Simulation summary

r²SCAN run on Ca3O (space group P-3m1), no spin finished: E_f = -1.47 eV/atom
r²SCAN run on Hf8In2Al2N5 (space group R-3m) finished: E_f = -1.24 eV/atom
r2SCAN+rVV10 run on Pt2SbP7F24 (space group R3m), (0001) surface finished: surface energy per unit area = 0.15 J m⁻²
an estimate of Ce³⁺'s light (PBEsol ΔSCF and a learned potential's force constants) run on hexagonal NaY3SiS7 (space group P63) finished: estimated Stokes shift of the Ce³⁺ emission = 0.22 eV, estimated bandwidth of each component of the Ce³⁺ emission doublet at 300 K = 185 meV
r2SCAN+D4 run on monoclinic TaWSe4 (space group P2/m) finished: E_f = -0.62 eV/atom
r²SCAN run on orthorhombic NaBa2Y3Ag3Te9 (space group Cmcm), (010) facet finished: surface energy per unit area = 0.33 J m⁻²
r2SCAN, against HSE06's band edges run on orthorhombic Cu2SiS3 (space group Imm2), point defect H(i) finished: donor level below the CBM = 0.65 eV, acceptor level above the VBM = 0.50 eV, trap depth of the deepest defect level, relative to the nearest band edge = 0.50 eV, formation energy of H_i⁺ at the VBM = 1.26 eV
r2SCAN+rVV10 run on monoclinic Mg3SiO (space group C2/c) finished: shear modulus of elasticity = 41 GPa, elastic modulus = 100 GPa
HSE06 run on trigonal KZr2N3 (space group P-3m1) finished: computed minimum direct energy gap = 3.31 eV, computed band gap with SOC = 2.64 eV
HSE06+D3 run on rhombohedral LiLa2FeO6 (space group R-3) finished: E_f = -2.66 eV/atom
r²SCAN run on rhombohedral NiFeTe (space group R3m) finished: ρ = 7.92 g/cm³, E_hull (compound itself excluded from the hull) = 186 meV/atom, E_coh = 3.83 eV/atom, N(EF) = 0.52 per eV per atom
HSE06+D3 run on triclinic W4Sb(N2)(N3)23 (space group P1) finished: computed bandgap = 1.20 eV